optB88-vdW predicts that Ga2NP (11-20) [R3m] (thickness t = 3.5 Å) has a VBM depth below vacuum of 5.9 eV.
DFT-LDA gives N-phase NaNbO3 (11-20) (thickness t = 5.4 Å) a VBM depth below vacuum of 5.9 eV.
DFT (PBEsol) gives Cd3SeTe2 (010) [Imm2] (thickness t = 13.5 Å) a VBM depth below vacuum of 5.3 eV.
r2SCAN meta-GGA gives GaNbO4 (100) [C2/m] (thickness t = 11.9 Å) a VBM depth below vacuum of 8.0 eV.
HSE03 gives a 2D form of In4Ga4Se5S3 a VBM depth below vacuum of 6.4 eV.
revPBE predicts that HfSiSe (100) [P4/nmm] (thickness t = 3.6 Å) has a VBM depth below vacuum of 4.9 eV.
HSE06 hybrid DFT predicts that InGaAlSb3 (11-20) [P3m1] (thickness t = 8.9 Å) has a VBM depth below vacuum of 5.1 eV.
PBE0@PBE gives corundum-type In2O3 (0001) [R-3c] (thickness t = 9.7 Å) a VBM depth below vacuum of 8.1 eV. When In2O3 (Ia-3) is measured, the ionisation energy is 8.15 eV.
BLYP gives zircon-type LuVO4 (110) [I41/amd] (thickness t = 7.5 Å) a VBM depth below vacuum of 7.2 eV.
PBE+D3(BJ) predicts that a sheet of W2MoS4Se2 [Cm] (2 layers) (remark: doubtful) has a VBM depth below vacuum of 5.6 eV.
DFT-LDA predicts that a (111) film of Li2Te (about 11 Å thick, with In for the outermost Li) has a VBM depth below vacuum of 4.6 eV.
optB88-vdW gives ordered GeS0.5Te0.5 (010) [Cm] (thickness t = 6.0 Å) a VBM depth below vacuum of 5.3 eV.
r2SCAN meta-GGA gives cubic Mg2Sn (110) (thickness t = 9.5 Å) a VBM depth below vacuum of 3.8 eV.
DFT-LDA gives a 2D form of β-GaSe (4-layer) a VBM depth below vacuum of 5.4 eV. Measurements on GaSe (P-6m2) find an ionisation energy of 5.4 eV (ultraviolet photoemission in ultrahigh vacuum).
PBE+D3 predicts that ordered Mg0.5Zn0.5O (110) [P4/mmm] (thickness t = 8.6 Å) has a VBM depth below vacuum of 4.6 eV.
HSE06 hybrid DFT predicts that a sheet of WMoS4 [C2/m] (1 layer) has a VBM depth below vacuum of 6.2 eV.